Y6IrO12 [R-3] | r²SCANh | volume 13.4 Å^3/atom
AgAlO2 [Pna21] | HSE | volume 12.8 Å^3/atom; vs measured: volume = 12.73 Å³/atom (diffraction)
Ti4As3 [I-43d] | r²SCAN+rVV10 | volume 15.9 Å^3/atom
GaTe [P63/mmc] | HSE | volume 33.2 Å^3/atom; vs measured: GaTe (C2/m): volume = 29.94 Å³/atom (diffraction)
CsTe4 [P21/c] | HSEsol | volume 39.8 Å^3/atom
Hf3CuSi3 [C2/m] | r²SCAN | volume 16.1 Å^3/atom
Mg3ZnO4 [Pm-3m] | r²SCAN+rVV10 | volume 9.3 Å^3/atom
CoBe3 [I4/mmm] | r²SCAN | volume 8.3 Å^3/atom
LaGeSe3 [P21/c] | r²SCAN+rVV10 | volume 26.6 Å^3/atom
CuZn2InSe4 [I-42m] | r²SCAN+rVV10 | volume 23.3 Å^3/atom
Ba3O [P63/mcm] | r²SCAN | volume 43.7 Å^3/atom
olivine-type Cd2GeO4 [Pnma] | r²SCAN+rVV10 | volume 13.6 Å^3/atom; vs measured: volume = 13.54 Å³/atom (diffraction)
wurtzite InP [P63mc] | r²SCAN | volume 25.8 Å^3/atom; vs measured: InP (F-43m): volume = 25.27 Å³/atom (diffraction)
FeCo5Al4 [R-3m] | r²SCAN | volume 11.4 Å^3/atom
CaGa6Te10 [C2] | r²SCAN+rVV10 | volume 31.9 Å^3/atom
MgCuIn2 [Cmcm] | r²SCAN+rVV10 | volume 19.8 Å^3/atom
YSF [P63/mmc] | r²SCAN+rVV10 | volume 19.6 Å^3/atom; vs measured: volume = 19.88 Å³/atom (diffraction)
Ti5Ga2C3 [R-3m] | r²SCAN | volume 12.9 Å^3/atom
NbGaSi [Cmcm] | r²SCAN | volume 15.4 Å^3/atom
AsTeSe2 [P1] | rev-vdW-DF2 | volume 29.8 Å^3/atom
KAlTiO4 [P31c] | r²SCAN | volume 16.4 Å^3/atom
Dy3GaO6 [Cmc21] | r²SCAN+rVV10 | volume 13.1 Å^3/atom; vs measured: volume = 13.43 Å³/atom (diffraction)
SrNi2(PO4)2·2H2O [C2/m] | r²SCAN+U | volume 9.5 Å^3/atom; vs measured: volume = 9.52 Å³/atom (296 K, diffraction)
MnPt7 [Fm-3m] | r²SCAN | volume 15.2 Å^3/atom
AgCuZnSiTe4 [I-4] | r²SCAN+rVV10 | volume 27.7 Å^3/atom
SrLa2Mn6Ge6 [I4/mmm] | r²SCAN | volume 19.9 Å^3/atom
Y3Mg2Zn9 [Immm] | r²SCAN+rVV10 | volume 18.2 Å^3/atom
Mo3P [I-42m] | r²SCAN | volume 14.4 Å^3/atom; vs measured: volume = 14.46 Å³/atom (173 K, diffraction)
Sc4Mg3Cu [P4/mmm] | r²SCAN | volume 21.9 Å^3/atom
ZnScGaO4 [R3m] | r²SCAN | volume 11.3 Å^3/atom
Er6C3Te2 [C2/m] | r²SCAN | volume 22.5 Å^3/atom
Ca2LaGeN [P4/mmm] | r²SCAN | volume 23.1 Å^3/atom